{"formula": "Al₄Si₃GeP₄", "sg": "Cm", "xc": "hybrid DFT (HSE06)", "calculated bandgap energy [eV]": 1.52}
{"formula": "Nb₄VC₂N₃", "sg": "P6̄m2", "xc": "r²SCAN+SOC", "calculated bandgap energy [eV]": 0.00}
{"formula": "Sn₂S₃Te", "sg": "P3̄m1", "xc": "DD-r²SCANH", "calculated bandgap energy [eV]": 1.29}
{"formula": "In₂AlPSb₂", "sg": "Cm", "case": "under 1 GPa", "xc": "hybrid DFT (HSE06)", "calculated bandgap energy [eV]": 1.03}
{"formula": "Ti2Ni2GeSi", "sg": "R3m", "case": "on the lattice of Ti2Pt2GeSi", "xc": "hybrid DFT (HSE06)", "calculated bandgap energy [eV]": 0.73}
{"formula": "Ga₂AlBN₄", "sg": "P4̄2m", "case": "ε_biax = +0.75% in the (001) plane", "xc": "LDA (VWN)", "calculated bandgap energy [eV]": 2.93}
{"formula": "BaPdZnGa", "sg": "Cm", "xc": "r²SCAN+SOC", "calculated bandgap energy [eV]": 0.00}
{"formula": "MgZn4S5", "sg": "R3m", "xc": "DFT (r2SCAN)", "calculated bandgap energy [eV]": 2.79}
{"formula": "SrCaCdGa", "sg": "F4̄3m", "xc": "hybrid DFT (HSE06)", "calculated bandgap energy [eV]": 0.00}
{"formula": "rock-salt NaCl", "sg": "Fm-3m", "case": "+0.8% biaxial strain in the (110) plane", "xc": "DD-RSH-CAM", "calculated bandgap energy [eV]": 8.70, "measured": "unstrained NaCl (Fm-3m): band gap 8.6 eV (298 K)"}
{"formula": "CaMgGe", "sg": "P63/mmc", "case": "on the lattice of CaZnGe", "xc": "DFT (PBEsol)", "calculated bandgap energy [eV]": 0.00}
{"formula": "Hf₃C₂N", "sg": "I4/mmm", "xc": "hybrid DFT (HSE06)", "calculated bandgap energy [eV]": 0.00}
{"formula": "NaBiTi₂O₆", "sg": "R3", "case": "at the lattice parameters of NaBiHf₂O₆", "xc": "HSE03+SOC", "remark": "doubtful", "calculated bandgap energy [eV]": 3.76, "measured": "unstrained Bi0.5Na0.5TiO3 (rhombohedral perovskite, R3c): band gap 3.3 eV"}
{"formula": "Co₂Al₂Si", "sg": "P3̄m1", "case": "uniaxial strain ∥ [0001]: +2%", "xc": "PBEsol+DMFT", "calculated bandgap energy [eV]": 0.00}
{"formula": "Co₂RuSi₂", "sg": "I4/mmm", "case": "ε_biax = -1% in the (001) plane", "xc": "hybrid DFT (HSE06)", "calculated bandgap energy [eV]": 0.00}
{"formula": "rock-salt SrO", "xc": "hybrid DFT (HSE06)", "calculated bandgap energy [eV]": 4.79, "measured": "band gap 5.7 eV"}